DFT results

We ran MACE-MPA-0 (machine-learned potential) on TaC (tantalum(IV) carbide) [Fm-3m] (on the lattice of VC) (remark: without LO-TO splitting) and found that its highest Γ-point phonon frequency is 744 cm⁻¹.
We ran PBEsol on MgCdZn2S4 [P3m1] (+2% biaxial strain in the (0001) plane) (remark: without LO-TO splitting) and found that its highest Γ-point phonon frequency is 366 cm⁻¹.
We ran RPBE on LiBaAs [P-6m2] (remark: without LO-TO splitting) and found that its highest Γ-point phonon frequency is 327 cm⁻¹.
We ran PET-OMAD-S (machine-learned potential) on BePb3S3Se [R3m] (remark: without LO-TO splitting) and found that its highest Γ-point phonon frequency is 410 cm⁻¹.
When SnGe3Te4 [R-3m] is calculated with PBE (remark: without LO-TO splitting), the highest Γ-point phonon frequency is 152 cm⁻¹.
When HfMoO5 [C2/m] (-2.4% uniaxial strain along [100]) is calculated with PET-OMat-S (machine-learned potential) (remark: without LO-TO splitting), the highest Γ-point phonon frequency is 917 cm⁻¹.
When hexagonal nickel monotelluride (-1% uniaxial strain along [0001]) is calculated with PBEsol (remark: without LO-TO splitting), the highest Γ-point phonon frequency is 226 cm⁻¹.
We ran PET-OMAD-S (machine-learned potential) on PtIn2 [Fm-3m] (remark: without LO-TO splitting) and found that its highest Γ-point phonon frequency is 137 cm⁻¹.
We ran r²SCAN+rVV10 on diamond cubic elemental silicon [Fd-3m] (remark: without LO-TO splitting) and found that its highest Γ-point phonon frequency is 519 cm⁻¹. As measured, it has a highest zone-centre phonon of 520 cm⁻¹ (diamond cubic, single crystal, micro-Raman).
We ran EAM (force field) on WMo2 [P-3m1] (-2.4% uniaxial strain along [0001]) (remark: without LO-TO splitting) and found that its highest Γ-point phonon frequency is 253 cm⁻¹.
When wurtzite boron nitride (+1.5% biaxial strain in the (0001) plane) is calculated with non-SCC DFTB (tight binding) (remark: without LO-TO splitting), the highest Γ-point phonon frequency is 940 cm⁻¹. In experiments on unstrained BN (hexagonal, AA' stacking, P63/mmc), the highest zone-centre phonon is 1366 cm⁻¹ (Raman spectroscopy).
We ran LDA on Pb2ZnF6 [Immm] (remark: without LO-TO splitting) and found that its highest Γ-point phonon frequency is 403 cm⁻¹.
We ran PET-OMat-S (machine-learned potential) on Li6CoAs2 [P-62m] (remark: without LO-TO splitting) and found that its highest Γ-point phonon frequency is 425 cm⁻¹.
We ran PET-MAD-S 1.6+D3(BJ) (machine-learned potential) on SnSiC2 [R3m] (remark: without LO-TO splitting) and found that its highest Γ-point phonon frequency is 827 cm⁻¹.
When alpha-hafnium metal is calculated with PBE (remark: without LO-TO splitting), the highest Γ-point phonon frequency is 99 cm⁻¹.
When Ba2ZrS4 [I4/mmm] (-1% biaxial strain in the (001) plane) is calculated with PBEsol (remark: without LO-TO splitting), the highest Γ-point phonon frequency is 389 cm⁻¹.
We ran Stillinger-Weber (force field) on CdHgS2 [R3m] (+1% uniaxial strain along [11-20], other dimensions held) (remark: without LO-TO splitting) and found that its highest Γ-point phonon frequency is 367 cm⁻¹.
When beta-carborundum is calculated with PBEsol (remark: without LO-TO splitting), the highest Γ-point phonon frequency is 786 cm⁻¹. In experiments on it, the highest zone-centre phonon is 797.5 cm⁻¹ (3C (zinc blende), 292 K, FTIR reflectance).
We ran PBEsol on L12 ZrRh3 [Pm-3m] (remark: without LO-TO splitting) and found that its highest Γ-point phonon frequency is 215 cm⁻¹.
We ran MS2 on trigonal elemental selenium [P3121] (remark: without LO-TO splitting) and found that its highest Γ-point phonon frequency is 249 cm⁻¹. Experiment gives Se (P3121) a highest zone-centre phonon of 236 cm⁻¹ (chain-structured selenium, powder, Raman spectroscopy).
We ran LDA on InLiO [P4/mmm] (remark: without LO-TO splitting) and found that its highest Γ-point phonon frequency is 376 cm⁻¹.
We ran GFN1-xTB (tight binding) on Ge2C [P-3m1] (remark: without LO-TO splitting) and found that its highest Γ-point phonon frequency is 553 cm⁻¹.
We ran CHGNet 0.3.0 (machine-learned potential) on alpha-diplatinum silicide (+3.6% uniaxial strain along [100]) (remark: without LO-TO splitting) and found that its highest Γ-point phonon frequency is 216 cm⁻¹.
When cubic thorium(IV) oxide (+1.8% shear strain between [001] and [110]) is calculated with r2SCAN (remark: without LO-TO splitting), the highest Γ-point phonon frequency is 452 cm⁻¹. In the lab, ThO2 (Fm-3m) shows a highest zone-centre phonon of 466 cm⁻¹ (by Raman spectroscopy, on a single crystal).